Calculated properties

crystal  space group  case  method  remark  result  observed
Ca2SiN2Cl2  C2/m  at 2 GPa  PET-OMat-S (machine-learned potential)  -  average volume per atom 19.5 Å³/atom  -
NiAl  Pnma  -  AM05  doubtful: it includes the strain energy of another functional's geometry  formation energy from the elements -0.56 eV/atom  NiAl (CsCl type, Pm-3m): formation enthalpy -28.3 kcal/mol, or -0.614 eV/atom (298 K)
CdZn₂O₃  Cm  +3% axial strain in the [100] direction  GGA-PBEsol  -  average volume per atom 13.3 Å³/atom  -
MgCuO₂  P3m1  P3m1 site ordering, fraction of unlike pairs = 25%  GGA-PBEsol  -  density of states within about 0.4 eV of the Fermi energy 0.564 states/eV per atom; DOS spin polarization near EF -23.68 %; maximum local spin moment 0.392 μB  -
GeSiO4  Cmmm  -  rigid-ion Morse (force field)  -  compression modulus 295 GPa  -
CaMg₂Bi₂  P-3m1  -1.5% axial strain in the [0001] direction  GGA-PBEsol  -  softest optical mode frequency at q = 0 (negative if unstable) 57.83 cm⁻¹  -
BiScO₃  I4/mcm  -  GGA-PBE  -  average volume per atom 13.4 Å³/atom  BiScO3 (C2): volume 13.73 Å³/atom (diffraction)
Zr₂Ni₃O₈  C2/c  -  PBE+U  -  unit-cell edge length a 20.13 angstrom; b 5.597 angstrom; c lattice constant 5.142 angstrom; conventional unit cell angle β 97.50 degrees  -
InAlP2  P-4m2  +1% uniaxial strain along [110]  GW (G0W0@PBE)  -  calculated VBM–CBM gap 2.22 eV  Al0.5In0.5P (alloy, F-43m): smallest direct gap 2.61 eV (film, 6e+17 carriers per cm³, p-type cladding layer in laser structure, photoreflectance)
CdMn₃Te₄  R3m  under biaxial strain of +0.8% in the (0001) plane  mBJ  -  magnetic moment 1.88 μB/atom  -
NbMo2CrN4  P2/m  +1.5% biaxial strain in the (100) plane  GGA-PBE  -  magnetic moment 0.17 μB/atom  -
MnP-type NiSi  -  +1% strain along the [010] axis, no transverse cell relaxation  GGA-PBE  -  density of states within about 0.2 eV of the Fermi energy 0.248 states/eV per atom  -
CrGaF5  Immm  +4.5% biaxial strain in the (010) plane  GGA-PBEsol  -  distance from gallium to the furthest atom in its first coordination sphere 1.990 angstrom; strain perpendicular to the (010) plane -2.235 %  -
pyrochlore La2Ti2O7  Fd-3m  -  MACE-MPA-0 (machine-learned potential)  -  softest optical mode frequency at q = 0 (negative if unstable) -148.7 cm⁻¹  -
Sr₂TiMnO₆  P4/mmm  -1.2% axial strain in the [110] direction  GGA-PBEsol  not the ground state  average strain perpendicular to the loading direction 0.291 %  -
TiCoZn₂  P4/mmm  -  SevenNet-0 (machine-learned potential)  -  compression modulus 143 GPa  -
GeSe  -  free-standing 2D crystal, uniaxially strained by +3% along a shortest lattice vector  HSE06@PBE  doubtful: the k-points may have missed a band edge, or a crossing of bands  calculated VBM–CBM gap 1.28 eV  -
FeCo₂Ni  P4mm  -  PET-OMat-S (machine-learned potential)  -  polycrystalline shear modulus in the Voigt-Reuss-Hill approximation 80.25 GPa; VRH Young's modulus 207.2 GPa; elastic stiffness constant C11 315.1 GPa; elastic stiffness constant C12 41.84 GPa; elastic stiffness constant C13 130.7 GPa; elastic stiffness constant C33 249.5 GPa  -
In₃Al₅P₈  Cm  -  GGA-PBEsol  -  unit-cell edge length a 26.03 angstrom; b 3.974 angstrom; c lattice constant 6.876 angstrom; mass per unit volume 3.408 g/cm³; mean nearest-neighbor separation 2.394 angstrom; conventional unit cell angle β 95.02 degrees  -
ZrTi₃O₈  P-4m2  under biaxial strain of +2.4% in the (001) plane, other dimensions fixed  GGA-PBE  -  mean nearest-neighbor separation 1.998 angstrom; minimum distance from Zr to its nearest neighbors 2.067 angstrom; distance from zirconium to the furthest atom in its first coordination sphere 2.207 angstrom  -
rhombohedral alite (Ca₃SiO₅)  -  -  LAK  doubtful: it includes the strain energy of another functional's geometry  formation energy from the elements -3.29 eV/atom  formation enthalpy -700.6 kcal/mol (hatrurite)
Li₄Fe₄As₃Bi  P4mm  -2.4% axial strain in the [001] direction  GGA-PBEsol  -  density of states within about 0.4 eV of the Fermi energy 0.647 states/eV per atom; DOS spin polarization near EF -28.27 %; maximum local spin moment 0.356 μB  -
FeNi₇  Cmmm  -  GGA-PBEsol  -  unit-cell edge length a 4.914 angstrom; b 6.938 angstrom; c lattice constant 4.915 angstrom; mass per unit volume 9.249 g/cm³; mean nearest-neighbor separation 2.453 angstrom; minimum distance from Fe to its nearest neighbors 2.457 angstrom  -
CdI2-type HfSe₂  -  under biaxial strain of +0.5% in the (0001) plane  GW (G0W0@PBE)  -  calculated VBM–CBM gap 0.89 eV  unstrained HfSe2 (P-3m1): band gap 1.13 eV
ZrMoCu₆  Pmm2  -  GGA-PBE  -  formation energy from the elements 0.06 eV/atom  -
Al₃GaSb₂As₂  Fmm2  -  PET-OMAD-S (machine-learned potential)  without LO-TO splitting  maximum zone-center phonon frequency (no LO-TO splitting) 341 cm⁻¹  -
CdZnS₂  P-4m2  at 1.5 gigapascals  GGA-PBEsol  -  total (electronic + ionic) dielectric constant 9.3  -
GaBNP  Pmn2₁  -  HSE  -  calculated VBM–CBM gap 1.82 eV  -
InGa₂AlSb₄  Cm  -  GGA-PBE  doubtful  polycrystalline shear modulus in the Voigt-Reuss-Hill approximation 24.94 GPa; VRH Young's modulus 62.61 GPa; νH 0.255; empirically estimated Vickers hardness 3.766 GPa; polycrystalline longitudinal elastic wave velocity vl 3.901 km s⁻¹; transverse sound velocity vt of the polycrystalline aggregate 2.236 km s⁻¹  -
SiWO₅  I4mm  at 6 gigapascals  PBE+D3(BJ)+SOC  doubtful  directional harmonic mean hole mass ⟨1/mh*⟩⁻¹ 1.407 m_0  -
Y₂Sc₅N₇  Immm  -  GGA-PBEsol  -  average volume per atom 12.1 Å³/atom  -
InGaPSb  R3m  +1.5% biaxial strain in the (0001) plane  PBE0  -  calculated Eg (direct) 1.250 eV  -